DFT results

Crystal & Space group & Case & Functional & Remark & Calculated E_g^dir [eV] & experiment \\
\hline
InSb3S6 & P21/m & sheet, 2 layers & r2SCAN+D3(BJ) & doubtful: the cells may differ in a second way, such as a distortion that only some of them made, so their differences needn't come from the stated change & 1.326 & - \\
BaMg2FeH8 & P-3m1 & - & HISS & - & 4.519 & - \\
Cl₂HgO₂Pb₂ & C2/m, monoclinic & (110) surface, film 11.0 angstroms in thickness & HSE06 & - & 3.868 & - \\
Li₂O₃Sn & Cmc2₁, orthorhombic & - & HSE06@PBE & - & 3.713 & - \\
AuLiS₂ & C2/m, monoclinic & (100) surface, film 13.4 angstroms in thickness & BEEF-vdW & - & 0.966 & - \\
Ga₄O₈Si & C2/m, monoclinic & - & r2SCAN+D4 & - & 3.509 & - \\
Ag2TlAsS4 & I222 & (010) surface, 10.2 Å film & HSE06 & - & 2.465 & - \\
Cs₂I₆Th & Fm3̄m, cubic & (111) surface, film 20.6 angstroms in thickness & HSE03 & - & 3.872 & - \\
NbO₅V & P4/nmm, tetragonal & (100) surface, film 10.2 angstroms in thickness & optPBE-vdW & - & 2.070 & - \\
CaSnN2 & R-3m & (10-10) surface, 9.5 Å film & r²SCAN & doubtful: the gap is so narrow that the bands may be crossed or inverted & 0.016 & bulk CaSnN2 (R-3m): band gap 2.3 eV (UV-vis diffuse reflectance) \\
MgTe₄Y₂ & C2/m, monoclinic & (010) surface, film 6.4 angstroms in thickness & SCAN+rVV10 & - & 1.687 & - \\
Ga₃In₂Sb₅ & I4̄m2, tetragonal & (100) surface, film 8.9 angstroms in thickness & r²SCAN & - & 0.703 & bulk Ga0.6In0.4Sb (alloy, F-43m): band gap 0.4 eV (polycrystal, 300 K, electrical and optical) \\